Simulation summary

Within rev-vdW-DF2, GeSe2Sn [Pmc2_1, No. 26] is found to have a mean atomic volume of 25.3 Å³ per atom.
Within DFT (PBE), Al2BN3 [Cm, No. 8] is found to have a mass per unit volume of 3.287 g/cc, a ⟨dNN⟩ of 1.715 Å, a lattice parameter along the a axis of 10.87 Å, a unit cell dimension b of 2.945 Å, a length of lattice vector c of 6.947 Å and an interaxial angle β in the conventional cell of 104.0 degrees.
a (11-20)-oriented CoCu surface [P-6m2, No. 187] (8.6 Å thin film) was studied in PW91 (remark: doubtful: it includes the strain energy of another functional's geometry), where its E_surf equals 1.89 J/m^2.
A (11-20)-oriented film of KBiS2 (potassium bismuth sulfide) (ca. 10 Å thick, outermost potassium exchanged for rubidium) was studied in DFT-LDA, where its ionisation energy equals 4.39 eV.
Within DFT (PBEsol), a (0 1 0)-oriented CdNaSb surface [Pnma, No. 62] (11.8 Å thin film) is found to have an ionisation energy of 3.90 eV.
As measured, TaSi2 (P6222) has a work function of 4.71 eV (298 K). The (0001) surface of C40 TaSi2 [P6422] (8.7 Å film) was studied in DFT (PBEsol), where its electron work function equals 4.26 eV.
Within DFT (PBE), a (1 0 0)-oriented As2In5P2Sb surface [I-4m2, No. 119] (4.3 Å thin film) is found to have an E_vac − E_CBM of 3.37 eV.
As measured, AlAs (F-43m) has an ionisation energy of 6 eV. a (1 1 0)-oriented B3 aluminum arsenide surface (8.0 Å thin film) was studied in HSE06@PBE, where its ionisation energy equals 5.78 eV.
Within DFT (PBEsol), the neutral P_As defect in AsGa3P2 [P-4m2, No. 115] (simulation box of 24 atoms) is found to have an average outward movement of the atoms coordinating the defect site of -0.062 Å and a maximum change in position of a host atom of 0.065 Å.
Experiment gives SiO2 (amorphous) an ionisation energy of 9.4 eV. Within HSE06@PBE, a (0 0 1)-oriented rutile-type silica surface (6.7 Å thin film) is found to have an ionisation energy of 8.24 eV.
The Ta_W defect in MoS2Te2W [P3m1, No. 156] (substituted fraction x = 1/4) was studied in DFT (PBE) (remark: doubtful: it includes the strain energy of another functional's geometry), where its ΔE_sub equals -0.93 eV.
Within PBE+D3(BJ), the Cl_Se defect in MoSSe [P-6m2, No. 187] (substituted fraction x = 1/8) is found to have a lattice parameter along the a axis of 3.195 Å, a length of lattice vector c of 12.37 Å, a mean dopant–neighbour distance over the 3 closest atoms of 2.468 Å and an atomic volume change ΔΩ/Ω0 of -1.204 %.
Within revPBE, the neutral V_W defect in NbS2Se2W [P-6m2, No. 187] (24-atom simulation cell, with respect to the elemental phases) (remark: doubtful: it includes the strain energy of another functional's geometry) is found to have a formation enthalpy of 5.58 eV.
Within DFT (PBEsol), CN3Ta2W2 [Imm2, No. 44] is found to have a density of states within about 0.2 eV of the Fermi energy of 0.260 states/eV per atom.
Within DFT (PBEsol), the neutral Tl_Ga defect in GaO4TlZn [R3m, No. 160] (28-atom simulation cell, with respect to the elemental phases) is found to have a formation enthalpy of 3.69 eV.
Within PBE+D3(BJ), AuCdSb [F-43m, No. 216] is found to have a computed band gap of 0.00 eV.
Within DFT (PBE), the Pb_In defect in AlGa2InO6 [R3, No. 146] (substituted fraction x = 1/4) is found to have a lattice parameter along the a axis of 5.151 Å, a length of lattice vector c of 13.81 Å, a mean dopant–neighbour distance over the 6 closest atoms of 2.342 Å and an atomic volume change ΔΩ/Ω0 of 1.392 %.
CdPb3Se2Sn2Te4 [Cmmm, No. 65] was studied in DFT (PBEsol), where its enthalpy of formation equals -0.34 eV atom⁻¹.
a (0 1 0)-oriented Co4Pd surface [Immm, No. 71] (3.5 Å thin film) was studied in MACE-MPA-0 (machine-learned potential), where its E_surf equals 2.21 J/m^2.
A (100)-oriented film of PSnSr (≈9-Å-thick layer with the outermost Sn substituted by Ga, indices in the ordered crystal's lattice basis) was studied in PBE+SOC, where its electron work function equals 2.77 eV.
The (11-20) surface of PbSnSeTe [R3m] (8.9 Å film) was studied in PET-MAD-S 1.6 (machine-learned potential), where its E_surf equals 0.23 J/m^2.
In experiments on Ni (Fm-3m), the ordered moment is 0.6 μB (for Ni, reduced to saturation at 0 K). Within DFT (PBE), Ni (nickel) [Fm-3m, No. 225] is found to have a total DOS at the Fermi energy of 1.679 states/eV per atom, an average electron speed at the Fermi level of 2.941 10⁵ m/s, a spin polarisation near the Fermi level of -79.16 % and a highest spin magnetic moment among all atomic sites of 0.706 μB.
Al2As4In3Sb [R3m, No. 160] was studied in PET-OMat-S (machine-learned potential), where its bulk modulus K equals 50 GPa.
A two-dimensional (2D) nanosheet of InBr (indium(I) bromide) [Cmcm, No. 63] (3 ML) was studied in rev-vdW-DF2, where its energy of cleavage equals 0.33 J/m^2.